DFT results

[HSE06+D3] LiH3O2 in C2/m, -1.5% biaxial strain in the (001) plane: electron effective mass = 0.55 mₑ
[r2SCAN meta-GGA] HgZn₇Se₇Te in P3m1, #156, +2% [0001] uniaxial strain: strain energy per atom = 2.833 meV/atom, σ (uniaxial, tension positive) = 1.967 GPa
[HISS] MnSrSb₂ in P4/nmm, #129, ε_biax = +1.5% in the (001) plane: max. atomic spin moment m_s = 4.559 μ_B; vs experiment: unstrained MnSrSb2 (orthorhombic Pnma): ordered moment = 3.8 μB (for Mn, neutron diffraction)
[r2SCAN meta-GGA] Au₅Mn in Amm2, #38 (remark: not the ground state): N(E) within ~0.2 eV of E_F = 0.298 states/eV per atom, spin polarisation in the vicinity of the Fermi level = -12.50 %, max. atomic spin moment m_s = 4.396 μ_B
[r2SCAN meta-GGA] Ni₃Co₇Fe₂ in Cm, #8: mean atomic volume = 10.9 A^3/atom
[GGA-PBEsol] Pt16BiSb in C2/m: ΔH_f = -0.04 eV atom⁻¹
[GGA-PBEsol] NpCl3 in P63/m, +0.5% uniaxial strain along [0001]: a-axis lattice constant = 7.268 Å, unit-cell parameter c = 4.215 Å, mass density = 5.915 g/cm3, mean distance to the closest neighbouring atom = 2.854 Å, d_min(Cl–first shell) = 2.854 Å, distance from Cl to its farthest first-shell neighbor = 2.863 Å; vs experiment: unstrained NpCl3 (P63/m): density = 5.58 g/cm³; unstrained NpCl3 (Y(OH)3 type, P63/m): a = 7.42, c = 4.281 Å
[HSE06 hybrid DFT] KRbCs₄Sb₂ in P6̄m2, #187: calculated VBM–CBM gap = 0.65 eV